DFT results

## ordered Cd0.5Hg0.25Zn0.25Se in Amm2, In substitutional on Cd, on 1 of 8 sublattice sites
GGA-PBEsol results
computed highest occupied to lowest unoccupied eigenvalue gap: 0.000 eV

## titanite-type CaGe2O5 in C2/c, Ni substitutional on Ge (6-fold site), on 1 of 8 sublattice sites
r²SCAN results
computed highest occupied to lowest unoccupied eigenvalue gap: 0.976 eV

## Cu3P2O8 in R3
HSE results
remark: not the ground state
computed highest occupied to lowest unoccupied eigenvalue gap: 3.373 eV
largest on-site spin moment: 0.778 μB
lab value: Cu3P2O8 (P-1): ordered moment 0.68 μB (for Cu)

## B5N3As2 in Cm, Al substitutional on B (site 3 of 5), with 20% aluminum
HSE results
computed highest occupied to lowest unoccupied eigenvalue gap: 0.000 eV

## Ba2LaRh in P4/nmm, Ca substitutional on Ba (13-fold site), on 1 of 16 sublattice sites
BEEF-vdW results
computed highest occupied to lowest unoccupied eigenvalue gap: 0.000 eV

## ZnS in P3m1, Sn substituting for S (site 8 of 8), 12.5% Sn
DFT-LDA results
computed highest occupied to lowest unoccupied eigenvalue gap: 0.000 eV

## Zr6O11 in Pmm2, Nb substitutional on Zr (site 3 of 6), with 16.7% niobium
CAM-B3LYP results
computed highest occupied to lowest unoccupied eigenvalue gap: 3.159 eV
total magnetization of the cell: 1 μB
largest on-site spin moment: 0.613 μB

## MgVO3 in Cmcm, Sb substitutional on Mg, with 12.5% antimony
r²SCAN results
remark: doubtful
computed highest occupied to lowest unoccupied eigenvalue gap: 0.019 eV

## In4GaBAs6 in P1, neutral vacant As site (site 5 of 6), supercell of 36 atoms
GGA-PBEsol results
computed highest occupied to lowest unoccupied eigenvalue gap: 0.000 eV

## RbAg3Se2 in P-3m1, Br substitutional on Se, on 1 of 12 sublattice sites
DD-r2SCANH results
computed highest occupied to lowest unoccupied eigenvalue gap: 1.500 eV
total magnetization of the cell: 1 μB
largest on-site spin moment: 0.162 μB

## tetragonal PbTiO3 in P4mm, H substituting for O (1-fold site), 1 in 18
r2SCAN+rVV10 results
computed highest occupied to lowest unoccupied eigenvalue gap: 0.000 eV

## Ge7SbSi16 in P-3m1, distant pair
GGA-PBEsol results
computed highest occupied to lowest unoccupied eigenvalue gap: 0.000 eV

## Sc3BSn in R-3m, Pb substitutional on Sn, on 1 of 7 sublattice sites
HSE results
computed highest occupied to lowest unoccupied eigenvalue gap: 0.000 eV

## Al6C3N2 in R-3m, W substitutional on Al (next to 1 N), on 1 of 24 sublattice sites
CAM-B3LYP results
remark: doubtful: the step to a band edge, which was taken from another method's bands, may not hold here
computed highest occupied to lowest unoccupied eigenvalue gap: 0.000 eV

## ordered Cd0.6Hg0.4Se in Cm, Mg substitutional on Cd (site 2 of 2), on 1 of 9 sublattice sites
GGA-PBEsol results
computed highest occupied to lowest unoccupied eigenvalue gap: 0.000 eV

## double perovskite LiLa2RuO6, neutral H at an interstitial site, supercell of 40 atoms
HSE results
remark: not the ground state
computed highest occupied to lowest unoccupied eigenvalue gap: 1.132 eV
total magnetization of the cell: 11 μB
largest on-site spin moment: 1.826 μB

## Cd2SnS2Se in P3m1, As substitutional on Se, on 1 of 4 sublattice sites
r²SCAN results
computed highest occupied to lowest unoccupied eigenvalue gap: 0.000 eV

## ordered GaP0.25As0.5Sb0.25 in P-4m2, N substitutional on As, on 1 of 8 sublattice sites
HLE17 results
computed highest occupied to lowest unoccupied eigenvalue gap: 0.000 eV

## C40 WSi2, Te substitutional on W, on 1 of 9 sublattice sites
rev-vdW-DF2 results
computed highest occupied to lowest unoccupied eigenvalue gap: 0.000 eV

## ordered Ru2Ge1.5Si1.5 in C2, neutral vacant Si site (8-fold site), supercell of 40 atoms
HSE results
remark: doubtful: the k-points may have missed a band edge, or a crossing of bands
computed highest occupied to lowest unoccupied eigenvalue gap: 0.321 eV

## TiMo3Se4Te4 in P3m1, neutral vacant Mo site (site 2 of 3), supercell of 36 atoms
r2SCAN+rVV10 results
computed highest occupied to lowest unoccupied eigenvalue gap: 0.000 eV

## ordered Ga0.875Al0.125Te0.375Se0.625 in P3m1, Cl substitutional on Se (site 4 of 5), with 20% chlorine
BEEF-vdW results
computed highest occupied to lowest unoccupied eigenvalue gap: 0.000 eV

## WMoSe4 in P-6m2, Fe substituting for W, 1 in 4
HISS results
remark: doubtful: the k-points may have missed a band edge, or a crossing of bands
computed highest occupied to lowest unoccupied eigenvalue gap: 0.091 eV

## Pb2CdSe2Te in Immm, neutral Te vacancy, 30-atom cell
HSE results
computed highest occupied to lowest unoccupied eigenvalue gap: 0.000 eV

## Pb5CdS3Se3 in Pmm2, neutral interstitial Cd, supercell of 24 atoms
HSE results
computed highest occupied to lowest unoccupied eigenvalue gap: 0.120 eV

## ordered PbS0.125Se0.75Te0.125 in Cmmm, neutral vacant Se site (site 2 of 2), supercell of 32 atoms
r2SCAN0 results
computed highest occupied to lowest unoccupied eigenvalue gap: 0.000 eV

## ordered In0.875Ga0.125P0.625As0.375 in P3m1, neutral vacant P site (site 2 of 5), supercell of 48 atoms
HSE results
computed highest occupied to lowest unoccupied eigenvalue gap: 0.000 eV
largest on-site spin moment: 0.088 μB

## scheelite-type BaMoO4 in I4_1/a, Li substitutional on Mo, on 1 of 8 sublattice sites
HSE results
computed highest occupied to lowest unoccupied eigenvalue gap: 0.000 eV
total magnetization of the cell: 5 μB
largest on-site spin moment: 1.068 μB

## pyrite-type PbO2 in Pa-3, Sb substitutional on Pb, on 1 of 8 sublattice sites
r²SCAN results
computed highest occupied to lowest unoccupied eigenvalue gap: 0.000 eV

## GaAl6N3P4 in R3m, neutral Ga-on-Al antisite (site 5 of 6), 42-atom cell
HSE results
computed highest occupied to lowest unoccupied eigenvalue gap: 0.118 eV

## SrAl2P2 in P6_3/mmc, Ga substitutional on Al, on 1 of 12 sublattice sites
HSE results
computed highest occupied to lowest unoccupied eigenvalue gap: 0.647 eV

## Sc4Rh5In in P4/mmm
HSE results
computed highest occupied to lowest unoccupied eigenvalue gap: 0.000 eV